Simulation summary

PBE+SOC gives zinc blende CdS [#216] (ε_[111] = +3.6%, uniaxial) a computed band gap of 0.99 eV. In the lab, unstrained CdS (sphalerite, F-43m) shows a band gap of 2.42 eV (298 K).
GGA-PBE gives AlB₂N₂P [#156] (ε_biax = +1.5% in the (0001) plane, all other strains zero) a computed band gap of 0.28 eV.
GW (G0W0@PBE) predicts that MgO [Fm-3m] (+1.6% uniaxial strain along [001]) has a computed band gap of 7.08 eV. In the lab, unstrained MgO (magnesia, Fm-3m) shows a band gap of 7.8 eV.
GGA-PBE predicts that Ti [#191] (uniaxial ε_[11̄00] = +1%, ε⊥ = 0) has a computed band gap of 0.00 eV. In the lab, unstrained Ti (P63/mmc) shows a band gap of 0 eV (a metal, no gap).
GGA-PBEsol predicts that Na₂HI [#123] has a computed band gap of 2.71 eV.
HSE06@PBE predicts that β-SiC has a computed band gap of 2.26 eV. In the lab, it shows a band gap of 2.3 eV (β (cubic, 3C)).
PBE0 gives lime (CaO) (15 GPa) a computed band gap of 6.39 eV. Experimentally, CaO (NaCl type, Fm-3m) at ambient pressure has a band gap of 7.0 eV (approximate value).
PBEsol+D3(BJ) gives Ag₂ZnGe [#216] a computed band gap of 0.00 eV.
r²SCAN gives α-GaN (under biaxial strain of -0.75% in the (0001) plane) a computed band gap of 2.55 eV. Experimentally, unstrained GaN (wurtzite, P63mc) has a band gap of 3.44 eV (300 K).
GGA-PBEsol predicts that fcc Ir (+2.25% [001]/[110] shear strain) has a computed band gap of 0.00 eV. In experiments on unstrained Ir (fcc, Fm-3m), the band gap is 0 eV (a metal, no gap).
MS2 predicts that beta′-AuZn has a computed band gap of 0.00 eV. In the lab, it shows a band gap of 0 eV (CsCl type, a metal, no gap).
GW (G0W0@PBE) predicts that NaCl-type BaTe (ε_[001] = +0.75%, uniaxial) has a computed band gap of 2.48 eV.
WC predicts that SrMg₂Sb₂ [#164] has a computed band gap of 0.89 eV.
GW (G0W0@PBE) gives NaCl-type CaSe (under biaxial strain of -3% in the (001) plane) a computed band gap of 3.36 eV. Experimentally, unstrained CaSe (Fm-3m) has a band gap of 3.85 eV.
B3LYP gives geikielite (MgTiO₃) [#148] a computed band gap of 5.47 eV. In experiments on it, the band gap is 3.7 eV (298 K).
GGA-PBEsol gives ceria (CeO₂) (2 GPa) a computed band gap of 1.99 eV. Measurements on CeO2 (Fm-3m) at ambient pressure find a band gap of 3.2 eV (bulk).
GW (G0W0@LDA) predicts that tetragonal PbTiO₃ [#99] (under biaxial strain of -3% in the (001) plane) has a computed band gap of 3.37 eV.
LDA gives TiNi2Zr [Fm-3m] a computed band gap of 0.00 eV.
B3PW91 gives hexagonal diamond Si a computed band gap of 1.55 eV. In the lab, it shows a band gap of 1.2 eV (4-layer polytype, optical transmission).
GW (G0W0@PBE) gives AlBAs₂ [#115] (4 GPa) a computed band gap of 1.13 eV.
GGA-PBEsol predicts that L21 HfAu₂In has a computed band gap of 0.00 eV.
optB88-vdW predicts that Sc₂GaN₃ [#164] has a computed band gap of 0.84 eV.
rev-vdW-DF2 predicts that Si₂GeSn [#25] (under biaxial strain of +2.25% in the (001) plane) has a computed band gap of 0.00 eV.
GLLB-SC predicts that ZrPtGe [#216] has a computed band gap of 1.56 eV.
HSE06+D3(BJ)-ATM gives TaInN₂ [#156] a computed band gap of 0.31 eV.
B3LYP predicts that Sn2GeSi [P-4m2] (+1% uniaxial strain along [001]) has a computed band gap of 0.97 eV.
LDA gives calcite-type ZnCO₃ a computed band gap of 3.55 eV.
GGA-PBEsol gives cubic CdF₂ (under biaxial strain of -0.8% in the (001) plane) a computed band gap of 2.90 eV. Experiment gives unstrained CdF2 (Fm-3m) a band gap of 7.8 eV (an indirect gap, at an unstated temperature).
GGA-PBEsol predicts that KI [Fm-3m] has a computed band gap of 3.86 eV. In the lab, KI (Fm-3m) shows a band gap of 6.07 eV (NaCl structure).
HSE06@PBE predicts that PbSnSe₂ [#166] (remark: doubtful: the step to a band edge, which was taken from another method's bands, may not hold here) has a computed band gap of 0.00 eV.
HSE06@PBE predicts that LiBGeO₄ [#82] has a computed band gap of 6.68 eV.
GGA-PBEsol gives B2 TiRu (under biaxial strain of +0.5% in the (001) plane) a computed band gap of 0.00 eV. Experimentally, unstrained TiRu (B2, Pm-3m) has a band gap of 0 eV (a metal, no gap).